Computed values

According to r²SCAN, Zr8Bi2S (C2/m) has a compression modulus of 105 GPa.
According to r²SCAN+rVV10, Ag3 Nb1 Se2 Te2 (Cmm2) has a compression modulus of 25 GPa.
According to r²SCAN+rVV10, Ba8Au3Zn (R-3m) has a compression modulus of 12 GPa.
In the lab, Si3N4 (Fd-3m) shows a bulk modulus of 308 GPa (cubic spinel (gamma), powder, quoted from earlier experiment). According to r²SCAN, gamma-Si3N4 (Fd-3m) has a compression modulus of 322 GPa.